Within DFT (PBEsol), Ni$_3$Cs$_2$P$_2$I$_2$ (Fmm2, orthorhombic) is found to have a volume of 28.4 Å^3/atom.
Within DFT (PBE), Cu$_3$Ir$_3$Ta$_2$ (P-4m2, tetragonal) (under an applied pressure of 15 GPa) is found to have a volume of 13.6 Å^3/atom.
Experiment gives Sb (R-3m) a volume of 29.96 Å³/atom (4 K, diffraction). rhombohedral Sb (R-3m, rhombohedral) was studied in DFT (PBE), where its volume equals 32.4 Å^3/atom.
Within MACE-MPA-0 (machine-learned potential), ZnBi2O6 (P42/mnm) is found to have a volume of 13.5 Å^3/atom.
As measured, TiS2 (P-3m1) has a volume of 18.96 Å³/atom (diffraction). TiS$_2$ (P-3m1, trigonal) was studied in GFN1-xTB (tight binding) (remark: doubtful: it relaxed to a cell whose proportions differ from the given one's by over 8%), where its volume equals 17.3 Å^3/atom.
Ni$_2$Pd$_5$Co$_3$ (P3m1, trigonal) (ε_[11-20] = -1.5%, uniaxial) was studied in EAM (force field), where its volume equals 13.1 Å^3/atom.
Ga$_3$AlB$_4$N$_4$Sb$_4$ (P-6m2, hexagonal) was studied in PET-OMAD-S+D3(BJ) (machine-learned potential), where its volume equals 16.0 Å^3/atom.
Within DFT-LDA, Sb$_3$GaPAs$_3$ (Pmm2, orthorhombic) is found to have a volume of 23.2 Å^3/atom.
Within SevenNet-l3i5 (machine-learned potential), RbKRhF6 (F-43m) is found to have a volume of 18.1 Å^3/atom.
Cu3Bi2PS6 (P-3m1) was studied in MACE-MPA-0 (machine-learned potential), where its volume equals 18.6 Å^3/atom.
Hf$_2$LaKSe$_6$ (P4/mmm, tetragonal) (under an applied pressure of 8 GPa) was studied in DFT (PBE), where its volume equals 25.5 Å^3/atom.
Within SevenNet-l3i5 (machine-learned potential), La2ScAlO6 (P4/mmm) is found to have a volume of 12.3 Å^3/atom.
Within DFT (PBE), CaCuO2 (P4/mmm) (+1.2% biaxial strain in the (001) plane) is found to have a volume of 12.4 Å^3/atom.
Experiment gives Cd (P63/mmc) a volume of 21.59 Å³/atom (diffraction). Within DFT (PBE), hexagonal close-packed Cd is found to have a volume of 22.8 Å^3/atom.
Au$_2$K$_3$Rb$_3$O$_2$ (P-4m2, tetragonal) (ε_[110] = -1.2%, uniaxial) was studied in DFT (PBE), where its volume equals 32.7 Å^3/atom.
WS$_3$ (P6/mmm, hexagonal) was studied in optB88-vdW, where its volume equals 27.9 Å^3/atom.
Within GFN1-xTB (tight binding), monoclinic indium gallium aluminum nitride (In6GaAlN8) (Pm, monoclinic) (biaxially strained by -1% in the (001) plane) is found to have a volume of 15.9 Å^3/atom.
In experiments on Ir (Fm-3m), the volume is 14.15 Å³/atom (diffraction). Ir was studied in DFT (PBEsol), where its volume equals 14.1 Å^3/atom.
SnPbSSe (Pmm2, orthorhombic) (ε$_{biax}$ = -1.5% in the (001) plane) was studied in DFT (PBE), where its volume equals 27.7 Å^3/atom.
Ti4SeTe7 (P3m1) was studied in rev-vdW-DF2, where its volume equals 26.6 Å^3/atom.
When Sc3BSn (Pm-3m) is measured, the volume is 19.10 Å³/atom (diffraction). Within DFT (PBE), Sc$_3$BSn (Pm-3m, cubic) is found to have a volume of 20.2 Å^3/atom.
ordered CdTe$_{0.25}$S$_{0.75}$ (P-43m, cubic) was studied in r2SCAN meta-GGA, where its volume equals 27.7 Å^3/atom.
Within DFT (PBE), Be12Pt (I4/mmm) (+2.25% uniaxial strain along [001]) is found to have a volume of 8.6 Å^3/atom.
ZrSeS (Imma, orthorhombic) was studied in SCAN, where its volume equals 25.0 Å^3/atom.
In experiments on PtSe2 (P-3m1), the volume is 20.18 Å³/atom (diffraction). 1T-PtSe$_2$ was studied in PBE+D3(BJ), where its volume equals 19.8 Å^3/atom.
Within DFT (PBEsol), BaSrNI (R3m) is found to have a volume of 28.5 Å^3/atom.
GaBP$_2$ (P-3m1, trigonal) was studied in r2SCAN meta-GGA, where its volume equals 14.5 Å^3/atom.
AlGaSc$_3$N$_5$ (I4mm, tetragonal) (ε$_{biax}$ = +0.75% in the (001) plane) was studied in r2SCAN meta-GGA, where its volume equals 10.7 Å^3/atom.
Within DFT (PBEsol), WSiC$_2$ (P6$_3$mc, hexagonal) is found to have a volume of 11.5 Å^3/atom.
ordered WS$_{0.75}$Se$_{1.25}$ (P3m1, trigonal) (ε_[0001] = +1.5%, uniaxial) was studied in r2SCAN+D3(BJ), where its volume equals 19.8 Å^3/atom.
Within PET-OMat-S (machine-learned potential), CdZn3O4 (P3m1) is found to have a volume of 13.5 Å^3/atom.
Within r2SCAN+D3(BJ), Al$_3$As$_2$Sb (Imm2, orthorhombic) is found to have a volume of 24.6 Å^3/atom.